SrHfI2 in P-3m1 | SevenNet-l3i5 (machine-learned potential) | lowest Γ-point phonon frequency excluding acoustic modes (imaginary reported as negative): 61.13 cm^-1
TaVC2 in P-6m2 | PET-OMat-S (machine-learned potential) (remark: without LO-TO splitting) | highest optical phonon frequency at Γ: 724 cm^-1
montroydite (HgO) in Pnma | PBE+D3 | average volume per atom: 17.8 Å³ per atom; vs experiment: volume 16.07 Å³/atom (diffraction)
Bi2Se in P-3m1, +2.4% biaxial strain in the (10-10) plane | GFN1-xTB (tight binding) | average volume per atom: 29.5 Å³ per atom
Cd5S2Se2Te in I-4m2 | r2SCAN | formation energy from the elements: -0.73 eV per atom
Sn2GeSe6, freestanding sheet, +6% biaxial strain in its plane | TPSS | ionization potential (IP): 6.43 eV
LiAgGeO3 in Pmm2, +1% uniaxial strain along [001], other dimensions held | PBE | elastic strain energy: -0.050 meV atom⁻¹ | uniaxial stress (+ tensile, − compressive): 0.283 GPa
hexagonal WC in P-6m2, +3.6% shear strain between [1-100] and [11-20] | SevenNet-0 (machine-learned potential) | elastic strain energy: 4.467 meV atom⁻¹ | shear stress τ: 3.729 GPa
4H-silicon carbide in P6_3mc, +0.5% biaxial strain in the (0001) plane | Tersoff (force field) | lowest Γ-point phonon frequency excluding acoustic modes (imaginary reported as negative): 233.8 cm^-1
Al2GaAs3 in I-4m2, +3% biaxial strain in the (110) plane | PBE (remark: without LO-TO splitting) | highest optical phonon frequency at Γ: 365 cm^-1
Sr2TaSnO6 in P4/mmm, at 10 GPa | PBE | average volume per atom: 13.2 Å³ per atom
ordered Ta0.5Nb0.5N in P-6 | rev-vdW-DF2 | average volume per atom: 11.4 Å³ per atom
AlB3N3Sb in Pmm2 | PBE+D2 (remark: doubtful) | DOS near EF (about ±0.2 eV): 0.198 states/eV per atom
Ag2PdSn in Pm | MACE-MPA-0 (machine-learned potential) | bulk modulus K: 82 GPa
PtCo3Ge2Si2 in Pm | PBEsol | DOS near EF (about ±0.2 eV): 0.417 states/eV per atom
ordered Ge0.5Si0.5O2 in P321 | MACE-MPA-0 (machine-learned potential) | average volume per atom: 17.4 Å³ per atom